DFT results

Calculations on rhombohedral LiSbS₂ [#166] (+2% [112̄0] uniaxial strain, lateral dimensions fixed) with PBE0@PBE yield a calculated energy gap of 1.97 eV.
In experiments on RuGe (P213), the band gap is 0.15 eV (B20 cubic, ceramic, electrical resistivity). With PBE0@PBE, we obtain for B20 RuGe (remark: doubtful: the step to a band edge, which was taken from another method's bands, may not hold here) a calculated energy gap of 0.77 eV.
Calculations on rhombohedral NbTaLi₂O₆ [#146] with DFT-PBE yield a calculated energy gap of 3.52 eV.
With HSE03, we obtain for an atomically thin sheet of ZrHfSb₂ICl a calculated energy gap of 0.00 eV.
Experiment gives Cu (Fm-3m) a band gap of 0 eV (a metal, no gap). With vdW-DF, we obtain for hcp Cu [P63/mmc] a calculated energy gap of 0.00 eV.
Calculations on SnMgO2 [Imma] (+2% biaxial strain in the (001) plane) with DFT-HSE06 yield a calculated energy gap of 2.49 eV.
Calculations on an atomically thin sheet of BiSbI₆ (biaxially strained in plane by +0.8%) with DFT-HSE06 yield a calculated energy gap of 2.91 eV.
Measurements on LaOs4Sb12 (filled skutterudite, Im-3) at ambient pressure find a band gap of 0 eV (a metal, no gap). With DFT (LDA), we obtain for LaOs4Sb12 [Im-3] (at 6 GPa) a calculated energy gap of 0.00 eV.
Calculations on AlBNP [P-6m2] (+2% biaxial strain in the (0001) plane, other dimensions held) with AM05 (remark: doubtful: the gap is so narrow that the bands may be crossed or inverted) yield a calculated energy gap of 0.12 eV.
Calculations on hexagonal WC₂ [#180] with PW91 yield a calculated energy gap of 0.00 eV.
Experimentally, unstrained PbO (α-PbO litharge, tetragonal, P4/nmm) has a band gap of 1.92 eV. With PBE0@PBE, we obtain for PbO [Pmn21] (+0.8% biaxial strain in the (010) plane) (remark: doubtful: the step to a band edge, which was taken from another method's bands, may not hold here) a calculated energy gap of 3.30 eV.
Calculations on AgCoO2 [R-3m] (+1.5% uniaxial strain along [0001]) with DFT-r2SCAN yield a calculated energy gap of 1.02 eV.
In the lab, unstrained NiWO4 (wolframite, P2/c) shows a band gap of 2.97 eV. Calculations on monoclinic nickel tungsten oxide (-1.5% biaxial strain parallel to (001)) with PW91 yield a calculated energy gap of 0.46 eV.
Calculations on CdHgS2 [P-4m2] (on the lattice of CdHgSe2) with r²SCANh yield a calculated energy gap of 0.97 eV.
With DFT-PBE, we obtain for a sheet of GeSnSe4 a calculated energy gap of 0.26 eV.
With PBEsol0, we obtain for CdHgBr4 [C2/m] (on the lattice of CdHgCl4) a calculated energy gap of 3.21 eV.
With r²SCANh, we obtain for trigonal Zn₂MgSSe₂ [#164] a calculated energy gap of 0.98 eV.
Calculations on GeSi2O6 [C2] with GW (G₀W₀@PBE) yield a calculated energy gap of 7.65 eV.
Calculations on rhombohedral AlY₃O₆ [#148] with DFT-PBEsol yield a calculated energy gap of 4.41 eV.
With HSE06@PBE, we obtain for tetragonal Bi₂O₂Se (bismuth oxyselenide) [#139] (at p = 4.5 GPa) a calculated energy gap of 1.27 eV.
In experiments on PbSe (rocksalt, Fm-3m), the band gap is 0.26 eV (direct). Calculations on orthorhombic PbSe (lead monoselenide) [#63] with HSE06@PBE yield a calculated energy gap of 1.13 eV.
Calculations on tetragonal Ru₄NbTaTi₂ [#123] (+0.8% biaxial strain parallel to (001)) with DFT-PBE yield a calculated energy gap of 0.00 eV.
With DFT-PBEsol, we obtain for hexagonal Pt₆RhIr [#187] a calculated energy gap of 0.00 eV.
Calculations on trigonal Pb₂Si₄C₃Ge₃ [#156] (at p = 0.5 GPa) with optB88-vdW yield a calculated energy gap of 0.00 eV.